Calculated properties

crystal & symmetry & system & method & remark & result & measured \\
\hline
CdMg7O8 & P3m1 & - & HSE06@PBE & - & calculated smallest valence-to-conduction band gap at the same k-point 2.640 eV & - \\
Cu3Al2InSe6 & C2 & - & r2SCAN+D3(BJ) & - & calculated smallest valence-to-conduction band gap at the same k-point 0.979 eV & - \\
delafossite LaCuO2 & R-3m & -1.6% isotropic strain within the (10-10) plane & HSE & - & calculated smallest valence-to-conduction band gap at the same k-point 3.895 eV; strain energy per atom 5.944 meV per atom; average in-plane stress (tensile positive) -3.336 GPa & - \\
LiCa4TaNb2O12 & I4/mmm & - & HSE & - & calculated smallest valence-to-conduction band gap at the same k-point 4.248 eV & - \\
Pb4SnSe2Te3 & R-3m & - & HSE & - & calculated smallest valence-to-conduction band gap at the same k-point 0.770 eV & - \\
NCl & P-1 & - & r2SCAN+rVV10 & - & calculated smallest valence-to-conduction band gap at the same k-point 3.324 eV & - \\
AuCl3 (gold(III) chloride) & P2_1/c & 8 GPa & DD-r2SCANH & - & calculated smallest valence-to-conduction band gap at the same k-point 1.998 eV & - \\
Zr2Hf2PtSe10 & P3m1 & -1.5% uniaxial strain along [11-20] & r2SCAN+rVV10 & - & calculated smallest valence-to-conduction band gap at the same k-point 1.120 eV & - \\
calcium metagermanate wollastonite & P-1 & - & HSE & - & calculated smallest valence-to-conduction band gap at the same k-point 5.516 eV & - \\
Ba2LaTaO6 & C2/m & - & MN12-SX & - & calculated smallest valence-to-conduction band gap at the same k-point 5.268 eV & - \\
In2Ga2BAs5 & Cm & -2% uniaxial strain along [100] & AM05 & - & calculated smallest valence-to-conduction band gap at the same k-point 0.344 eV & - \\
MgZnO2 & P3m1 & +3% [11-20] uniaxial strain, lateral dimensions fixed & HSE & - & calculated smallest valence-to-conduction band gap at the same k-point 3.383 eV & MgZnO2 (alloy, P63mc): band gap 4.5 eV (film) \\
Cd3HgTe4 & Fmm2 & +1.5% [110] uniaxial strain, lateral dimensions fixed & r²SCAN & - & calculated smallest valence-to-conduction band gap at the same k-point 0.638 eV & Cd0.75Hg0.25Te (alloy, F-43m): optical gap 1.15 eV (film, electrodeposited as x = 0.72, annealed at 300 C with Hg loss, optical absorption) \\
C3H5NTe2 & P-1 & at 1 GPa & evGW@r2SCAN & - & calculated smallest valence-to-conduction band gap at the same k-point 4.123 eV & - \\
Sn3PtS6Se2 & P3m1 & - & PBE0 & - & calculated smallest valence-to-conduction band gap at the same k-point 2.851 eV & - \\
Ag2AlGaSSe3 & P1 & - & HSE & - & calculated smallest valence-to-conduction band gap at the same k-point 2.093 eV & - \\
RbKCu4Cl4I2 & Pm & - & GGA-PBEsol & - & calculated smallest valence-to-conduction band gap at the same k-point 2.025 eV & - \\
ScPS2Se2 & P1 & - & evGW0@r2SCAN & - & calculated smallest valence-to-conduction band gap at the same k-point 2.419 eV & - \\
Cd2Zn2SeTe3 & Fmm2 & - & GGA-PBEsol & - & calculated smallest valence-to-conduction band gap at the same k-point 0.703 eV & - \\
C20H17ClN2O4 & P1 & 2 GPa & GW (G0W0 from r2SCAN) & - & calculated smallest valence-to-conduction band gap at the same k-point 5.441 eV & - \\
Ca4SnSiO8 & Cmmm & - & r2SCAN+rVV10 & - & calculated smallest valence-to-conduction band gap at the same k-point 4.349 eV & - \\
SrPdP6 & C2/m & - & SOGGA & doubtful: the gap is so narrow that the bands may be crossed or inverted & calculated smallest valence-to-conduction band gap at the same k-point 0.372 eV & - \\
Al2Se3 (aluminum selenide) & Imm2 & - & r²SCAN & - & calculated smallest valence-to-conduction band gap at the same k-point 2.006 eV & Al2Se3 (defect wurtzite, P63mc): band gap 3.1 eV (300 K) \\
CaTiAs2O8 & C2/m & - & TASK & - & calculated smallest valence-to-conduction band gap at the same k-point 3.048 eV & - \\
KMg4PAs2 & P4/mmm & 4 GPa & HSE & - & calculated smallest valence-to-conduction band gap at the same k-point 1.558 eV; hole effective mass (harmonic mean over directions) 0.532 m_e & - \\
Mg2SnCdSe4 & C2/m & - & B3LYP & - & calculated smallest valence-to-conduction band gap at the same k-point 2.542 eV & - \\
Ca4Hf3TiO11 & Pm & on the lattice of Sr4Hf3TiO11 & HSEsol & - & calculated smallest valence-to-conduction band gap at the same k-point 1.175 eV & - \\
CTe2 & P42/mnm & - & HSE06+D3 & - & calculated smallest valence-to-conduction band gap at the same k-point 1.905 eV & - \\
β-As2Te3 & R-3m & +1.5% biaxial strain in the (0001) plane & HSE06+D3 & - & calculated smallest valence-to-conduction band gap at the same k-point 0.305 eV; strain energy per atom 3.547 meV per atom; average in-plane stress (tensile positive) 1.369 GPa & unstrained As2Te3 (monoclinic, C2/m): band gap 1.0 eV (0 K) \\
C7H5Br2NO2 & P-1 & -3% [001] uniaxial strain & HSE06+D3(BJ) & - & calculated smallest valence-to-conduction band gap at the same k-point 3.841 eV; hole effective mass (harmonic mean over directions) 2.904 m_e & - \\
BeAg2SnTe3S & P1 & - & GGA-PBEsol & - & calculated smallest valence-to-conduction band gap at the same k-point 0.395 eV & - \\
Li5SbO5 & C2/m & - & r²SCAN & - & calculated smallest valence-to-conduction band gap at the same k-point 4.192 eV & - \\